We ran DFT-r2SCAN on AlReSi (P4/mmm, no. 123) and found that its E_form is -0.45 eV per atom.
When K6Zn2O5 (C2/m) is calculated with DFT-r2SCAN, the E_form is -1.41 eV per atom.
When Tl2S (P-3m1, no. 164) is calculated with HSE06+D3, the E_form is -0.33 eV per atom. Measurements on Tl2S (R-3) find a formation enthalpy of -97.1 kJ/mol (298 K).
When AcUO4 (C2/m) is calculated with DFT-r2SCAN, the E_form is -3.71 eV per atom.
When Ni2KAs2 (I4/mmm, no. 139) is calculated with DFT-PBE, the E_form is -0.39 eV per atom.
We ran r²SCAN+rVV10 on Lu3SbS6 (C2/c, no. 15) and found that its E_form is -1.80 eV per atom.
When CsICl2 (R-3m, no. 166) is calculated with r²SCAN+rVV10, the E_form is -1.39 eV per atom. Experimentally, CsICl2 (R-3m) has a formation enthalpy of -511 kJ/mol (powder, reaction calorimetry with aqueous silver nitrate).
We ran DFT-r2SCAN on SnNb2B (P63/mmc, no. 194) and found that its E_form is -0.48 eV per atom.
When Ir2LaSiAs (P4/nmm, no. 129) is calculated with DFT-r2SCAN, the E_form is -0.98 eV per atom.
When RbKAl2Ge2 (R3m) is calculated with DFT-r2SCAN, the E_form is -0.16 eV per atom.
We ran DFT-r2SCAN on InAcGe (P3m1, no. 156) and found that its E_form is -0.70 eV per atom.
We ran DFT-PBEsol on VTaO5 (P4/nmm, no. 129) and found that its E_form is -2.63 eV per atom.
When NbCaN2 (R-3m, no. 166) is calculated with DFT-PBE, the E_form is -1.16 eV per atom.
When InOBr (Pmmn, no. 59) is calculated with vdW-DF-cx, the E_form is -1.30 eV per atom.
We ran r²SCAN+rVV10 on SrCl2·2H2O (C2/c) and found that its E_form is -1.72 eV per atom. As measured, SrCl2·2H2O (C2/c) has a formation enthalpy of -1437 kJ/mol for SrCl2(H2O)2 (298.15 K).
When Lu2Te3 (R-3, no. 148) is calculated with DFT-r2SCAN, the E_form is -1.55 eV per atom.
When Bi2Ti4H (I4/mmm, no. 139) is calculated with r²SCAN+rVV10, the E_form is -0.34 eV per atom.
We ran r²SCAN+rVV10 on TiLiON (P-3m1, no. 164) and found that its E_form is -2.21 eV per atom.
We ran DFT-r2SCAN on PbNi2Y5 (Pmmn, no. 59) and found that its E_form is -0.37 eV per atom.
We ran vdW-DF3-opt2 on Ga2MgTe4 (R-3m, no. 166) and found that its E_form is -0.43 eV per atom.
When FeY2 (I4/mcm, no. 140) (no spin) is calculated with DFT-PBE, the E_form is 0.12 eV per atom.
When Hg3PbNa2Cl12 (P2/m, no. 10) is calculated with HSE06+D3, the E_form is -1.05 eV per atom.
We ran DFT-r2SCAN on Ba3(PO4)2 (R-3m) and found that its E_form is -3.15 eV per atom. Measurements on it find a formation enthalpy of -992 kcal/mol (298 K).
When TaGaY2O7 (Imma, no. 74) is calculated with r²SCAN+rVV10, the E_form is -3.33 eV per atom.
When CdAg2Cl4 (Fd-3m, no. 227) is calculated with r²SCAN+rVV10, the E_form is -0.95 eV per atom.
When Nb3Si (Pm-3m) is calculated with DFT-r2SCAN, the E_form is -0.28 eV per atom.
We ran DFT-r2SCAN on TiScLiO4 (P4122, no. 91) and found that its E_form is -3.29 eV per atom.
When TlAsSe2 (P1, no. 1) is calculated with DFT-r2SCAN, the E_form is -0.27 eV per atom.
When Ba2RhIr3 (Pmna) is calculated with DFT-r2SCAN, the E_form is -0.14 eV per atom.
When TmLiS2 (R-3m, no. 166) is calculated with DFT-r2SCAN, the E_form is -2.14 eV per atom.
We ran DFT-PBE on Ag2BaGe2 (I4/mmm, no. 139) and found that its E_form is -0.35 eV per atom.
When Al2SeS (R3m, no. 160) is calculated with rev-vdW-DF2, the E_form is -0.83 eV per atom.